Simulation summary

Ba8NBi4F (space group C2/m) / HSE06@PBE (remark: doubtful: the step to a band edge, which was taken from another method's bands, may not hold here) / computed min. direct gap: 1.039 eV
hexagonal SbVAs2F2 (space group P-6m2), (0001) in-plane biaxial strain of -4.5% / LDA / computed energy band gap: 0.00 eV
orthorhombic tantalum pentoxide (Ta2O5) (space group Pmm2), (001) in-plane biaxial strain of -1.6% / SevenNet-l3i5 (machine-learned potential) / average volume per atom: 12.5 A^3/atom [experiment: unstrained Ta2O5 (Pmmm): volume = 12.73 Å³/atom (diffraction)]
orthorhombic Hf3TiO8 (space group Amm2) / BLYP / enthalpy of formation: -3.59 eV per atom